crystal & symmetry & case & functional & volume [Å³ per atom] & measured \\
\hline
SrMgIn$_2$Ga$_2$ & P$\bar{3}$m1, no. 164 & - & PET-OMat-S (machine-learned potential) & 24.8 & - \\
TiCl$_2$ & Fmm2, no. 42 & biaxially strained by -0.5% in the (010) plane & r²SCAN+rVV10 & 19.1 & - \\
BaCu$_2$Ga & R$\bar{3}$m, no. 166 & - & TM & 21.9 & - \\
AgScSe$_2$ & P4$_2$/m, no. 84 & - & LAK & 33.2 & - \\
GaAl$_4$N$_2$As$_3$ & R3m, no. 160 & - & PET-OMat-S (machine-learned potential) & 18.1 & - \\
SrNb$_2$O$_6$ & P$\bar{3}$1m, no. 162 & - & HSE06 & 14.4 & SrNb2O6 (P21/c): volume 13.18 Å³/atom (diffraction) \\
CaCuAs & P6$_3$/mmc, no. 194 & - & r2SCAN & 19.9 & - \\
Cu3AgGa5 & I-4m2 & - & PET-OMAD-S (machine-learned potential) & 16.0 & - \\